First-principles data

ZrTiN2 (R-3m) / PBE / density of states within about 0.2 eV of the Fermi level 0.408 states/eV per atom
beta-Si3N4 / LDA / volume 10 Å³ per atom [lab value: volume 10.39 Å³/atom (150 K, diffraction)]
HfB2 (P6/mmm), with the lattice vectors of NbB2 / PET-OMat-S (machine-learned potential) / lowest optical phonon at the zone centre (negative if imaginary) 490.9 cm⁻¹
LaYCo6Sn4 (P6/mmm) / PET-OMat-S (machine-learned potential) / bulk modulus 116 GPa
BaNiF4 (Cmc2_1) / PBEsol / longest distance from Ba to its first shell of neighbours 2.772 Å
TiSiC2 (P-4m2) / PBEsol / elastic constant C13 138.2 GPa / elastic constant C33 300.3 GPa / elastic constant C44 47.17 GPa / Poisson's ratio (Hill average) 0.363 / longitudinal speed of sound in a polycrystal 8.627 km/s / transverse speed of sound in a polycrystal 4.005 km/s
WS2, ultrathin sheet, uniaxial Δa/a0 = +1%, with a the shortest lattice vector / GFN1-xTB (tight binding) / lowest optical phonon at the zone centre (negative if imaginary) 305.4 cm⁻¹
zinc-blende BP, biaxial ε∥ = -1.2%, (110) plane / PBEsol / volume 11 Å³ per atom [lab value: unstrained BP (F-43m): volume 11.68 Å³/atom (diffraction)]